DFT (PBEsol) run on LaNiGeN(100) surface in P4/nmm, 3.8 Å thick finished: calculated band gap = 0.0 eV
MACE-MPA-0 (machine-learned potential) run on Hf3RhS6 in R-3 finished: formation energy from the elements = -1.4 eV atom⁻¹
DFT (PBEsol) run on intermetallic Pd2Ag7 in P-62m, lithium replacing silver (Li_Ag) (13-fold site), 1/21 substitution finished: ΔE_sub = -0.6 eV
r2SCAN meta-GGA run on intermetallic Ir8Co in I4/mmm finished: lattice parameter a = 8.078 Å, lattice parameter c = 3.809 Å, mass density = 21.34 g/cm3, mean nearest-neighbour (NN) spacing = 2.677 Å, smallest interatomic separation = 2.672 Å
HSE06 hybrid DFT run on LaCoGeN in P4/nmm, neutral cobalt vacancy (V_Co), pure-element reservoirs, 32-atom supercell (remark: doubtful: it includes the strain energy of another functional's geometry) finished: defect formation enthalpy ΔHf = 1.3 eV
DD-r2SCANH run on ordered Cu3Ta0.5Nb0.5Se4 in I-4m2, antimony replacing selenium (Sb_Se) (next to 3 Cu and 1 Ta), 1/16 substitution finished: calculated maximum gap around the Fermi energy = 1.505 eV, calculated gap between the highest occupied and lowest unoccupied levels = 0.000 eV
MGGAC run on 1T-PtSe2 in P-3m1, aluminum replacing platinum (Al_Pt), 1/9 substitution finished: density of states N(E) averaged over approximately EF ± 0.4 eV = 0.158 states/eV per atom
vdW-DF-C09 run on CuS2 (copper sulfide) in R-3m, (11-20) slab, 12.7 Å thick (remark: doubtful: it includes the strain energy of another functional's geometry) finished: surface formation energy = 0.8 J/m^2
HSE06 hybrid DFT run on Ba3MgTaNbO9 in P3m1, neutral barium self-interstitial (Ba_i), 30-atom supercell finished: calculated maximum gap around the Fermi energy = 2.295 eV, calculated gap between the highest occupied and lowest unoccupied levels = 0.822 eV
HSE06 hybrid DFT run on Pd2Te (palladium telluride) in I4/mmm, (001) slab, 12.3 Å thick finished: workfunction = 4.4 eV
MS-B86bl run on B2 IrAl finished: density of states N(E) averaged over approximately EF ± 0.4 eV = 0.344 states/eV per atom
DFT (PBEsol) run on In2Sn7 in P-31m, (0001) surface, 8.6 Å film finished: workfunction = 3.9 eV
HLE16 run on TlCdSbBr6 in P312 finished: harmonic mean of the directional hole effective masses = 2.204 m_0
HSE06 hybrid DFT run on MgNiSi (magnesium nickel silicide) in Pnma, (010) slab, 9.9 Å thick finished: calculated band gap = 0.0 eV
PET-OMat-S (machine-learned potential) run on intermetallic NbCo2 in P6_3/mmc finished: mean atomic volume = 13 Å3/atom; vs experiment: NbCo2 (Fd-3m): volume = 12.95 Å³/atom (diffraction)
r2SCAN+rVV10 run on Hf5Ru4Ni in P4/mmm (remark: doubtful: it includes the strain energy of another functional's geometry) finished: formation energy from the elements = -0.8 eV atom⁻¹
PET-OMat-S (machine-learned potential) run on Na2PtTe2 in Cmc21, (010) surface, 11.4 Å film finished: surface formation energy = 0.3 J/m^2
DFT-LDA run on Y2NiN2 (yttrium nickel nitride) in I4/mmm finished: density of states N(E) averaged over approximately EF ± 0.4 eV = 0.328 states/eV per atom
GAM run on intermetallic VCd3Ga3 in R-3m finished: mean atomic volume = 20 Å3/atom
DFT-LDA run on intermetallic Fe4Pt2Pd3(100) surface in C2/m, 8.0 Å thick finished: workfunction = 4.9 eV
r2SCAN+D4 run on Bi8Se3 in C2/m finished: calculated gap between the highest occupied and lowest unoccupied levels = 0.000 eV
HSE06 hybrid DFT run on intermetallic NbPt6Ni2(100) surface in C2/m, 11.0 Å thick (remark: doubtful: it includes the strain energy of another functional's geometry) finished: surface formation energy = 1.9 J/m^2
HISS run on IrNiCuAl in F-43m, (110) surface, 8.2 Å film (remark: doubtful: it includes the strain energy of another functional's geometry) finished: surface formation energy = 2.2 J/m^2
DFT-LDA run on intermetallic YRh2Zn3 in P6/mmm, neutral rhodium vacancy (V_Rh), 36-atom supercell finished: density of states N(E) averaged over approximately EF ± 0.4 eV = 0.605 states/eV per atom
optB88-vdW run on TaWCN in P-6m2, (11-20) surface, 7.3 Å film finished: density of states N(E) averaged over approximately EF ± 0.2 eV = 0.561 states/eV per atom
HSE06 hybrid DFT run on Mg5CuO6 in C2/m, Au substituting for Cu, 1 in 4 (remark: doubtful: it includes the strain energy of another functional's geometry) finished: ΔE_sub = 3.4 eV
rVV10 run on GaBNP in C2/m finished: formation energy from the elements = -0.3 eV atom⁻¹
AM05 run on K4Ag2SbBi in Amm2 finished: calculated maximum gap around the Fermi energy = 1.031 eV, calculated gap between the highest occupied and lowest unoccupied levels = 1.031 eV
vdW-DF run on vysotskite (PdS), nickel replacing palladium (Ni_Pd) (site 3 of 3), 1/16 substitution finished: calculated gap between the highest occupied and lowest unoccupied levels = 0.000 eV
HSE03 run on Ti2TaSi6 in C222 finished: density of states N(E) averaged over approximately EF ± 0.4 eV = 0.253 states/eV per atom
r2SCAN meta-GGA run on intermetallic ScCuIn in P31m, neutral indium antisite on the scandium site (In_Sc), 27-atom supercell finished: mean radial shift ⟨Δr⟩ of the defect's first neighbours (negative if inward) = 0.033 Å, max. displacement of host atoms = 0.149 Å
TM run on Nb4WC2N3 in P-6m2, neutral tungsten vacancy (V_W), pure-element reservoirs, 40-atom supercell (remark: doubtful: it includes the strain energy of another functional's geometry) finished: defect formation enthalpy ΔHf = 3.4 eV